Formula & Space group & System & Theory & Remark & Result & measured \\
\hline
Cs$_4$Cu$_4$Te$_3$Se & Cm & -3% axial strain in the [100] direction & DFT (PBEsol) & - & E(ε) − E(0) 1.942 meV per atom; uniaxial stress (+ tensile, − compressive) -0.517 GPa & - \\
Y$_3$LiNiCuAl$_3$ & P$\bar{6}$ & - & WC & - & theoretical E$_g$ 0.00 eV & - \\
hexagonal ZnS & - & -3% axial strain in the [1$\bar{1}$00] direction & PET-OMAD-S+D3(BJ) (machine-learned potential) & - & E(ε) − E(0) 4.969 meV per atom; uniaxial stress (+ tensile, − compressive) -2.743 GPa & - \\
CsBiS$_2$ & R3m & - & vdW-DF2 & without LO-TO splitting & highest optical phonon frequency at Γ 232 1/cm & - \\
TaIrSi & F-43m & -1.5% uniaxial strain along [111] & r2SCAN meta-GGA & - & E(ε) − E(0) 3.741 meV per atom; uniaxial stress (+ tensile, − compressive) -4.607 GPa & - \\
2H-WSe$_2$ & - & +1.5% isotropic strain within the (0001) plane & r2SCAN+rVV10 & - & (0001) out-of-plane strain -0.674 % & - \\
NbSi2 & Cmcm & - & DFT-LDA & - & cell volume per atom 14.7 Å³ per atom & NbSi2 (P6222): volume 14.60 Å³/atom (diffraction) \\
Pt$_5$Ga & C2/m & - & HSE06 hybrid DFT & - & cell volume per atom 15.0 Å³ per atom & - \\